Simulation summary

ordered Cs<sub>1.5</sub>K<sub>0.5</sub>AuAs<sub>0.5</sub>P<sub>0.5</sub> (space group Pm), +2% biaxial strain in (001), no Poisson relaxation by DFT-HSE06 => theoretical minimum direct band gap 1.476 eV
CoPtHf<sub>4</sub> (space group P4/mmm) by DFT (LDA) => mean density of states in a window of roughly ±0.2 eV centred on E<sub>F</sub> 0.795 states/eV per atom, largest local spin magnetic moment μ<sub>spin</sub> 0.000 μB
Be<sub>2</sub>Cd<sub>3</sub>Se<sub>2</sub>Te<sub>3</sub> (space group R3m) by PET-OMAD-S (machine-learned potential) => K<sub>0</sub> 49 GPa
ZrSc<sub>3</sub> (space group Cmmm) by mTASK => mean density of states in a window of roughly ±0.2 eV centred on E<sub>F</sub> 1.465 states/eV per atom, average band velocity magnitude at E<sub>F</sub> 2.268 10⁵ m/s
PdBaSe (space group Cmcm) by SevenNet-0 (machine-learned potential) => highest Γ-point phonon frequency of the simulation cell 113.9 cm^-1
Al<sub>2</sub>GaPAs<sub>2</sub> (space group P3m1), +2.4% biaxial strain in (0001), no Poisson relaxation by ωB97X => theoretical minimum direct band gap 6.246 eV, strain energy 15.02 meV per atom, half-trace of the in-plane stress tensor (compression negative) 4.761 GPa
TaMoAsP (space group Imm2), on the lattice of TaNbAsP by DFT-HSE06 => theoretical band-gap energy 0.0 eV
GaZnTaSi (space group I-4m2) by DFT-PBEsol => C13 72.35 GPa, C33 259.9 GPa, C44 79.07 GPa, ħω_p (directional average) 4.316 eV, bare in-plane plasma frequency ω<sub>p</sub>,ab 4.569 eV, c-axis Drude plasma frequency 3.759 eV
Fe<sub>5</sub>Ge (space group Cmmm) by DFT-PBEsol (remark: doubtful: it relaxed to a cell whose proportions differ from the given one's by over 8%) => atomic volume 11 Å3/atom
Al<sub>2</sub>NP (space group Pmn2<sub>1</sub>), (001) biaxial strain, ε = +1% by r²SCANh => theoretical minimum direct band gap 1.194 eV
AlGa<sub>2</sub>NP<sub>2</sub> (space group I-4m2) by DFT-PBEsol => transverse acoustic velocity v<sub>T</sub> in polycrystalline form 3.771 km s⁻¹, elastic Debye temperature θ<sub>D</sub> 486.5 K
NiCuSn4 (space group P4/mmm), +2.4% shear strain between [110] and [001] by DFT-PBEsol (remark: without LO-TO splitting) => highest optical phonon frequency at Γ 175 cm^-1
Mo<sub>3</sub>S<sub>2</sub>SeTe<sub>3</sub> (space group Cm), at p = 2 GPa by r²SCAN+D3(BJ) (remark: without LO-TO splitting) => highest optical phonon frequency at Γ 411 cm^-1
gallium selenide (space group P6<sub>3</sub>/mmc), initial structure: NiAs type by r²SCAN+D3(BJ) => ρ 6.058 g/cc, ⟨d<sub>NN</sub>⟩ 2.736 Å, lattice parameter a 3.754 Å, unit cell dimension c 6.679 Å, minimum pair distance r<sub>min</sub> around Ga sites 2.736 Å; vs experiment: GaSe (hexagonal, P63/mmc): density = 5.03 g/cm³
BeMgCsCl<sub>5</sub> (space group P1) by DFT-HSE06 (remark: doubtful: two programs disagree under PBEsol) => lattice parameter a 5.771 Å
CdPb<sub>5</sub>S<sub>6</sub> (space group C2/m) by DFT-PBEsol => K<sub>0</sub> 61 GPa
CuPtW (space group P4/nmm) by DFT-PBEsol (remark: without LO-TO splitting) => highest optical phonon frequency at Γ 237 cm^-1
ZrTiSi2 (space group Pmn21) by DFT-PBEsol => elastic Debye temperature θ<sub>D</sub> 583.7 K
GaCd<sub>2</sub>LiS<sub>4</sub> (space group I-42m), (001) biaxial strain, ε = -1.5% by HSE03 => lowest q = 0 optical phonon frequency ν<sub>opt</sub> (minus sign if imaginary) 69.02 cm^-1
GeO2 (space group C2/c) by DFT-r2SCAN => total (electronic + ionic) dielectric constant 7; vs experiment: GeO2 (P42/mnm): static permittivity = 14.5 (single crystal, in the basal plane, infrared reflectance)
AuPdTi (space group I4mm), (110) biaxial strain, ε = -0.5% by DFT-HSE06 => atomic volume 16 Å3/atom
SnCo<sub>3</sub>CaGe (space group P-6m2) by DFT-HSE06 => atomic volume 16 Å3/atom
Pb<sub>3</sub>Se<sub>4</sub> (space group C2/m) by r²SCAN+rVV10 => mean density of states in a window of roughly ±0.2 eV centred on E<sub>F</sub> 0.512 states/eV per atom
Cu<sub>3</sub>Ti (space group Fm-3m) by DFT-HSE06 => theoretical band-gap energy 0.0 eV
SrRh2As2 (space group I4/mmm), +2.4% uniaxial strain along [001] by DFT-HSE06 (remark: without LO-TO splitting) => highest optical phonon frequency at Γ 260 cm^-1
Ga<sub>2</sub>AuAgSe<sub>4</sub> (space group I-4) by DFT-PBEsol => theoretical band-gap energy 0.0 eV
MgZn2O3 (space group P3m1), at 15 GPa by DFT-PBEsol => atomic volume 11 Å3/atom
GeSi<sub>10</sub>C (space group P3m1), (0001) biaxial strain, ε = -1% by MACE-MPA-0 (machine-learned potential) (remark: without LO-TO splitting) => highest optical phonon frequency at Γ 642 cm^-1
hexagonal delafossite CuYO<sub>2</sub>, (10-10) biaxial strain, ε = -0.8% by DFT-HSE06 => theoretical band-gap energy 3.9 eV; vs experiment: unstrained CuYO2 (phase not stated): optical gap = 3.5 eV
lithium niobite (LiNbO<sub>2</sub>), (10-10) biaxial strain, ε = +2% by HISS (remark: without LO-TO splitting) => highest optical phonon frequency at Γ 742 cm^-1
ordered In<sub>0.5</sub>Ga<sub>0.5</sub>As<sub>0.5</sub>Sb<sub>0.5</sub> (space group Pmm2), uniaxial [100] strain of -3% by DFT-PBEsol => strain energy 5.526 meV per atom, uniaxial stress σ (positive in tension) -2.130 GPa
MoLi<sub>2</sub>NaF<sub>6</sub> (space group R-3), uniaxial [0001] strain of +3% by DFT-PBEsol => lowest q = 0 optical phonon frequency ν<sub>opt</sub> (minus sign if imaginary) 106.0 cm^-1